First-principles data

Zn6Hg2S6TeSe [Imm2] (biaxially strained by +1.6% in the (001) plane) was studied in HSE, where its calculated Eg (direct) equals 1.653 eV, its reciprocal of the direction-averaged inverse hole effective mass equals 0.339 m_0, its total energy per atom referenced to zero strain equals 2.506 meV per atom and its average in-plane stress (tensile positive) equals 1.140 GPa. Within SCAN0, RaPb2P2 [P-3m1] is found to have a calculated Eg (direct) of 1.666 eV. Within r²SCAN, Mg4Sn3GeSb8 [P1] is found to have a calculated Eg (direct) of 0.712 eV. Ti2ZrO6 [P-3m1] was studied in GGA-PBEsol, where its calculated Eg (direct) equals 1.754 eV. ordered In0.5Al0.5P [P-4m2] was studied in GGA-PBEsol, where its calculated Eg (direct) equals 1.657 eV. When In0.5Al0.5P (alloy, F-43m) is measured, the smallest direct gap is 2.61 eV (film, 6e+17 carriers per cm³, p-type cladding layer in laser structure, photoreflectance). C6Br6 [P21/c] (-1.5% biaxial strain in the (100) plane) was studied in r2SCAN50, where its calculated Eg (direct) equals 6.320 eV. Within HSE, ordered Bi2S1.5Te1.5 [R3m] is found to have a calculated Eg (direct) of 0.723 eV. Experiment gives Bi2S1.5Te1.5 (alloy, R-3m) a band gap of 0.2 eV (ARPES at 10-80 K). Within DD-r2SCANH, Cu4Al2InBS8 [C2] (biaxially strained by +0.5% in the (001) plane) is found to have a calculated Eg (direct) of 2.723 eV. K2CaBr4 [I4/mmm] was studied in DD-PBE0, where its calculated Eg (direct) equals 6.886 eV. Within HSE, HgZn5S4Te2 [R3] is found to have a calculated Eg (direct) of 1.635 eV. GeS2 [P21/c] (on the lattice of SiS2) was studied in r2SCANh, where its calculated Eg (direct) equals 3.587 eV. C14H14N4Se4 [P-1] was studied in r2SCAN+D3(BJ) (remark: doubtful: the gap is so narrow that the bands may be crossed or inverted), where its calculated Eg (direct) equals 0.108 eV. C28H16N2 [C2/c] was studied in DD-r2SCANH (remark: doubtful: the k-mesh, or the interpolation on it, may be too coarse), where its calculated Eg (direct) equals 2.810 eV. Within MN12-SX, K2SrPbGe2O7 [P3] is found to have a calculated Eg (direct) of 4.560 eV and a median optical excitation energy of 9.791 eV. Ca2GeSb2 [Cmc2_1] was studied in HSE, where its calculated Eg (direct) equals 0.792 eV. Cs2ThI6 [Fm-3m] was studied in HSE, where its calculated Eg (direct) equals 3.846 eV. Pb7S5Se2 [C2/m] was studied in HSE, where its calculated Eg (direct) equals 0.842 eV. Al4N3P [Cm] (on the lattice of Ga4N3P) was studied in HSE, where its calculated Eg (direct) equals 1.115 eV and its median optical excitation energy equals 7.449 eV. Sb2Se2Te [R3m] ([11-20], [1-100] shear strain component = +0.75%) was studied in HSE06+D3, where its calculated Eg (direct) equals 0.647 eV, its total energy per atom referenced to zero strain equals -0.020 meV per atom and its shear stress τ equals 0.241 GPa. Within GW (G₀W₀@PBE), CaTaNO2 [P4/mmm] is found to have a calculated Eg (direct) of 1.205 eV. As measured, CaTaNO2 (alloy, Pnma) has a band gap of 2.6 eV. rhombohedral BaBiO3 (uniaxial strain ∥ [0001]: -3%, transverse dimensions constant) was studied in HSE, where its calculated Eg (direct) equals 2.112 eV, its total energy per atom referenced to zero strain equals 9.417 meV per atom and its σ (uniaxial, tension positive) equals -5.641 GPa. Cu2CdGeTe4 [I-4] (biaxially strained by -1.5% in the (001) plane) was studied in HSEsol, where its calculated Eg (direct) equals 0.448 eV. Gd2S3-type Y2O3 was studied in HSE06@PBE, where its calculated Eg (direct) equals 4.511 eV. Experiment gives Y2O3 (Ia-3) a band gap of 5.6 eV (approximate). CrAl [Fd-3m] was studied in LDA, where its calculated Eg (direct) equals 0.644 eV. FeC6Ge2N6 [P-3] was studied in SOGGA11 (remark: doubtful: the cell's symmetry or starting geometry may have kept it from a lower structure), where its calculated Eg (direct) equals 4.016 eV. Within HSE, Al2SSeTe [Cm] is found to have a calculated Eg (direct) of 2.221 eV, a G_Hill of 18.91 GPa, an isotropic Young's modulus in the Voigt–Reuss–Hill (VRH) scheme of 46.41 GPa, a Hill-averaged Poisson ratio of 0.227, a polycrystalline longitudinal sound velocity of 3.844 km/s and a transverse acoustic velocity vT in polycrystalline form of 2.284 km/s. CaMgHg2Zn3S7 [Cm] (at 1.5 GPa) was studied in GGA-PBEsol, where its calculated Eg (direct) equals 1.355 eV. Within optB86b-vdW, Li2TlGaSe4 [I-42m] ([001], [110] shear strain component = +4.5%) is found to have a calculated Eg (direct) of 0.654 eV. Zr2Pt2S6TeSe [P1] was studied in HSE06+D3(BJ), where its calculated Eg (direct) equals 1.247 eV and its reciprocal of the direction-averaged inverse hole effective mass equals 0.520 m_0. Within sX-LDA, Sn2GeS6 [P-3m1] is found to have a calculated Eg (direct) of 1.480 eV. AlAsSe [P2_1/m] was studied in LDA, where its calculated Eg (direct) equals 0.822 eV. Bi3SbTe3 [P21/m] was studied in HSE, where its calculated Eg (direct) equals 0.884 eV.